Simulation summary

In experiments on Al1 As1 O4 (alarsite, P3121), the density is 3.32 g/cm³.
Q: What does PBE give for Al1 As1 O4 in Cmmm, no. 65?
A: The mass density is 4.93 g cm⁻³, the energy relative to competing phases is 65 meV atom⁻¹ and the atomisation energy per atom is 5.06 eV/atom.

Q: What does r2SCAN give for Ba1 Ni2 Si1 in P6_3/mmc, no. 194?
A: The r2SCAN resistivity of a square wire of width 8 nm at 300 K is 19.9 μΩ-cm.

Task: estimate the r2SCAN result for Be1 Rh2 Si2 in P-3m1, no. 164.
Answer: enthalpy of formation -0.63 eV/atom

Q: What does r2SCAN give for B2 Ge1 Nb2 in P-6m2, no. 187?
A: The mass density is 7.52 g cm⁻³, the energy relative to competing phases is 20 meV atom⁻¹, the atomisation energy per atom is 6.49 eV/atom and the Fermi-level density of states is 0.36 per eV per atom.

Q: What does Boltzmann equation in PBEsol give for double perovskite Ca2AlTaO6 (temperature: 300, grain: 20)?
A: The average lattice thermal conductivity at 300 K from the Boltzmann transport equation (PBEsol) is 6.12 W m-1 K-1, the lowest directional κ_L at 300 K from the PBEsol phonon Boltzmann transport equation is 5.76 W m-1 K-1, the lattice thermal conductivity anisotropy κ_max/κ_min at 300 K (PBEsol, BTE) is 1.13, the mean relative phonon linewidth at 300 K (BTE, PBEsol) is 1.9 %, the fraction of lattice thermal conductivity due to wave-like tunneling at 300 K from the Boltzmann transport equation with PBEsol is 10 % and the PBEsol mean LTC in 20 nm grains at 300 K from Boltzmann transport theory is 3.03 W m-1 K-1.

Q: What does r²SCAN, from the optical spectrum give for Cu3 Ni1 Si4 Y4 in Pm, no. 6?
A: The ħω_p (Drude) is 2.52 eV.

Task: estimate the r²SCAN+rVV10 result for Cs2PtTe in P-3m1.
Answer: cell volume per atom 41.1 Å3/atom

Q: What does r²SCAN with spin-orbit coupling give for H3 K3 Pb3 Si1 Sn2 in P31m, no. 157?
A: The E_g (r2SCAN+SOC) is 0.09 eV.

Q: What does a calculation of effective masses (r²SCAN on HSE06+D3's structure, without spin-orbit coupling) give for Br1 Ga1 Se1 in Pmn2_1, no. 31 (remark: or more)?
A: The effective hole mass m_h* along the direction of largest mass is 50 m₀.

As measured, Al(OH)3 (phase not stated) has a formation enthalpy of -304.9 kcal/mol (291 K, precipitated).
Q: What does r²SCAN+D4 give for AlO(OH)·H2O in P2_1, no. 4?
A: The enthalpy of formation is -1.88 eV/atom.

Task: estimate the HSE06 result for C2 Cs1 In1 O6 in R-3, no. 148.
Answer: computed energy gap 5.26 eV

Q: What does r²SCAN+rVV10 give for Br2 Ge3 I2 Te1 in Cm, no. 8?
A: The computed smallest valence-to-conduction band separation at the same k-point is 1.60 eV.

Task: estimate the r2SCAN result for La1 Mg1 Si2 in I4_1/amd, no. 141.
Answer: magnetization M 0.00 μB/atom

Task: estimate the r²SCAN+rVV10 result for Al1 Re1 Si1 in Imm2, no. 44.
Answer: average electron effective mass 0.56 m₀

Q: What does r2SCAN give for MgAl2C2 in P63/mmc?
A: The mass density is 2.92 g cm⁻³, the energy relative to competing phases is 80 meV atom⁻¹ and the atomisation energy per atom is 4.93 eV/atom.

Experiment gives Cs2UCl6 (P-3m1) a volume of 32.61 Å³/atom (diffraction).
Q: What does r²SCAN+rVV10 give for Cs2UCl6 in P-3m1?
A: The cell volume per atom is 31.8 Å3/atom.

Q: What does HSE06 give for Ca3 O9 Ti1 Zr2 in P3c1, no. 158?
A: The computed energy gap is 5.17 eV.

Task: estimate the r2SCAN result for Au1 Ba1 Sb1 in P6_3/mmc, no. 194.
Answer: volume-normalized absorption cross-section of a small spherical particle in water, averaged over λ = 400–700 nm 15.1 μm² per μm³

In the lab, PbO (phase not stated) shows a cohesive energy of 662 kJ/mol (heats of formation). In the lab, PbO (red, P4/nmm) shows a density of 9350 kg/m³ (298 K).
Task: estimate the r2SCAN result for PbO in P213.
Answer: mass density 9.38 g cm⁻³, energy relative to competing phases 60 meV atom⁻¹ and atomisation energy per atom 4.02 eV/atom

Task: estimate the r2SCAN result for Ge1 Nb1 S4 in P-3m1, no. 164.
Answer: integrated solar absorptance A_sol of an optically flat surface 70 %, visible light transmission (VLT) at 200 nm film thickness 4 %, principal plasma energy ratio ħω_p,mid/ħω_p,max 1, reflectance R at λ = 555 nm 22 %, −Re(ε)/Im(ε) at a wavelength of 555 nm 0.00 and polarization contrast in reflectance at 555 nm 6 points

Q: What does r²SCAN+rVV10 give for Cs2ZrI6 in Fm-3m?
A: The enthalpy of formation is -1.47 eV/atom.

Q: What does r2SCAN give for Cl2 Cu3 H6 Ni1 O6 in R-3m, no. 166?
A: The enthalpy of formation is -0.99 eV/atom.

Q: What does r2SCAN give for H3 Pd1 Pt1 Sr1 in I4mm, no. 107?
A: The enthalpy of formation is -0.45 eV/atom.

Task: estimate the r²SCAN+rVV10 result for K1 S4 Si1 Y1 in P2_1, no. 4.
Answer: mass density 2.79 g cm⁻³, energy relative to competing phases -40 meV atom⁻¹ and atomisation energy per atom 4.86 eV/atom

Task: estimate the r2SCAN result for half-Heusler TaFeSb.
Answer: electron effective mass for density of states calculations 0.80 m₀, lightest principal electron mass 0.38 m₀, m*_e along the heaviest axis 0.38 m₀, vertical energy gap from the conduction band edge to the next band up 0.36 eV, hole DOS mass 4.00 m₀ and lowest hole effective mass in any crystal direction 0.99 m₀

Q: What does HSE06 give for K2Pb2O3 in R32?
A: The enthalpy of formation is -1.20 eV/atom.

Task: estimate the r2SCAN result for Ag3 Cs1 Rb2 Sb2 in R3m, no. 160.
Answer: magnetization M 0.00 μB/atom

Q: What does HSE06 give for Nb2 O6 Pb1 in P-31m, no. 162?
A: The computed energy gap is 3.17 eV.

Task: estimate the Boltzmann equation in r²SCAN, with O's mass set to 48 result for O4 Rh2 Zn1 in Fd-3m, no. 227 (temperature: 300, mass of: O, mass: 48.0).
Answer: directionally averaged κ_L at 300 K from the r2SCAN phonon BTE with one element's mass altered 30.40 W m-1 K-1, largest eigenvalue of κ_lat (r2SCAN, phonon BTE, T = 300 K, one element's mass altered) 30.40 W m-1 K-1, smallest principal component of the lattice thermal conductivity tensor at 300 K from the Boltzmann transport equation with r²SCAN and a modified mass for one element 30.40 W m-1 K-1, lattice thermal conductivity anisotropy κ_max/κ_min at 300 K with one element's mass changed (BTE, r2SCAN) 1.00, κ_lat (avg., isotopically pure, 300 K, r2SCAN-BTE, mass of one element modified) 30.70 W m-1 K-1 and mean fractional linewidth ⟨Γ/ω⟩ at T = 300 K from the phonon BTE (r2SCAN, one element assigned a different mass) 0.6 %

Task: estimate the r2SCAN result for Pd2 Re1 Ta2 in I4/mmm, no. 139.
Answer: majority-minus-minority spin polarisation of the current 0.0 %, smallest principal value of the plasma frequency tensor 2.96 eV, highest Drude plasma frequency along any direction 4.51 eV, ρλ 13.7 10⁻¹⁶ Ω m², resistivity times electron mean free path along the axis where the product is smallest 11.3 10⁻¹⁶ Ω m² and product of bulk resistivity and mean free path along the least favourable axis 23.7 10⁻¹⁶ Ω m²

Q: What does PBEsol give for Lu1 Pt1 in Pm-3m, no. 221?
A: The magnetization M is 0.00 μB/atom.

Task: estimate the r2SCAN result for Na3Th(PO4)(P2O7) in P-1 (remark: without LO-TO splitting).
Answer: highest optical phonon frequency at Γ 1201 cm-1